With r2SCAN, we obtain for ScTi2Ru3 (space group Cmmm, no. 65) a formation energy of -0.8 eV/atom. With r²SCAN+rVV10, we obtain for Y4C3 (space group I-43d) a volume of 17 Å³/atom. With HSE06, as a correction to r²SCAN+rVV10, we obtain for a (010)-oriented surface of Mg3ZnTe4 (space group Pmn21, no. 31) an ionisation energy by HSE06 of 6.28 eV and an electron affinity by HSE06 of 3.24 eV. With r²SCAN+rVV10, we obtain for InAl2Sb3 (space group P63mc, no. 186) a bulk modulus of 53 GPa. With r2SCAN, we obtain for MnNi8Ga7 (space group Pmmm, no. 47) (remark: the magnetic order is undecided) a largest atomic moment of 3.76 μB, a magnetisation of 0.00 T, a size of the spin polarisation at Fermi level of 0.00 % and a lead of parallel spins over the best other order of -1 meV per magnetic atom. With r²SCAN+D4, we obtain for Li2Bi4Te (space group R-3m, no. 166) a volume of 33 Å³/atom. Calculations on Cu2MgSiSe3S (space group Cm) with r²SCANh yield a net magnetic moment of 0.0 μB/atom. Calculations on Si3N4 (space group P2/m, no. 10) with r2SCAN yield a volume of 11 Å³/atom. Experimentally, Si3N4 (P63/m) has a volume of 10.39 Å³/atom (200 K, diffraction). Calculations on Ti2Mo3CoAl2 (space group C2/m, no. 12) with r2SCAN yield a volume of 15 Å³/atom. Calculations on CaTi4SiN3 (space group Pmma, no. 51) with r2SCAN yield a computed band gap of 0.0 eV. Calculations on SiOS3 (space group R-3) with r²SCAN+rVV10 yield a shear modulus of 11 GPa and a Young's modulus of 27 GPa. With the study of a defect (r²SCAN+rVV10, against HSE06's band edges), we obtain for Ge incorporated on the As sublattice (Ge_As) in InAs3O6 (space group P-1, no. 2) a dopant's formation energy in mid-gap of 1.04 eV. With HSE06, we obtain for Rb5Ti4O6F9 (space group P-3m1, no. 164) a volume of 14 Å³/atom. Calculations on Rb3BAs2 (space group C2/c) with r²SCAN+rVV10 yield a shear modulus of 6 GPa and a Young's modulus of 16 GPa. Calculations on Cr3SiTe3 (space group P63/m, no. 176) with r2SCAN yield a net magnetic moment of 0.0 μB/atom. With r2SCAN, we obtain for Mn5Co3B32 (space group P2/m, no. 10) a volume of 7 Å³/atom. With r2SCAN, we obtain for Be4ZrN4 (space group C2/c, no. 15) a volume of 9 Å³/atom. Calculations on Ho3Ni6Ga2 (space group Im-3m, no. 229) with r2SCAN yield a formation energy of -0.6 eV/atom. Calculations on the (12-32) surface of Ta2MnAl3 (space group R-3m) with r2SCAN yield a surface energy of 2.3 J/m2. With the study of adsorption in HSE06 (starting from r²SCAN+rVV10's structures), we obtain for a (100)-oriented surface of CuInSiSe4 (space group I-4, no. 82) an adsorption energy of H by HSE06 of 0.59 eV. Calculations on LiCu2PSe4 (space group I-4) with HSE06+D3 yield a net magnetic moment of 0.0 μB/atom. With r2SCAN, we obtain for a (11-20)-oriented surface of WTc3 (space group P63/mmc, no. 194) a surface energy of 2.6 J/m2. Calculations on Pb3Te4 (space group R-3m) with r²SCAN+rVV10 yield a formation energy of -0.3 eV/atom. Calculations on the (331) surface of Ru2GaAl (space group Fm-3m) with r2SCAN yield a surface energy of 2.4 J/m2.